Simulation summary

Compound & Symmetry & Case & Method & Remark & Result & lab value \\
\hline
TlVF8 & Amm2 & on the lattice of TlNbF8 & DSH & - & calculated smallest direct gap 6.506 eV; median energy of the optical transitions 11.17 eV & - \\
LiCo$_2$IO$_6$ & R3, #146 & - & HSE & doubtful: two programs disagree under PBEsol & calculated smallest direct gap 2.394 eV & - \\
α-MoO3 & Pnma & +1.6% biaxial strain in the (100) plane & vdW-DF-C09 & - & calculated smallest direct gap 2.849 eV & MoO3 (orthorhombic alpha-MoO3, Pnma): smallest direct gap = 3.2 eV (nanostructure, diffuse reflectance spectroscopy) \\
Na2SrSe2 & P-3m1 & +1% biaxial strain in the (11-20) plane & HSE & - & calculated smallest direct gap 3.262 eV; hole mass (harmonic mean over directions) 0.712 m_e; energy relative to the unstrained cell 0.865 meV/atom; mean in-plane stress, positive in tension 0.612 GPa & - \\
C2Cl4N3P & Cmcm & +1% biaxial strain in the (001) plane, other dimensions held & HSE06+D3 & - & calculated smallest direct gap 5.004 eV; hole mass (harmonic mean over directions) 1.992 m_e & - \\
NaLiTlPO$_4$ & I$\bar{4}$, #82 & - & WC & - & calculated smallest direct gap 3.578 eV & - \\
Ba$_2$CuInO$_3$S & P4/nmm, #129 & - & HSE & - & calculated smallest direct gap 1.706 eV; median energy of the optical transitions 7.790 eV & - \\
Y$_3$SbO$_6$ & R$\bar{3}$, #148 & - & M06-SX & - & calculated smallest direct gap 3.383 eV & - \\
InGa$_2$Al$_3$As$_6$ & P3m1, #156 & - & LDA & - & calculated smallest direct gap 0.403 eV & - \\
SnSeO & P31 & - & B1WC & - & calculated smallest direct gap 2.300 eV & - \\
Sc2Ge2O7 & C2/m & on the lattice of Sc2Si2O7 & B3LYP & - & calculated smallest direct gap 6.913 eV & - \\
Na2TaNbO6 & R3 & - & evGW@r2SCAN & - & calculated smallest direct gap 4.978 eV & - \\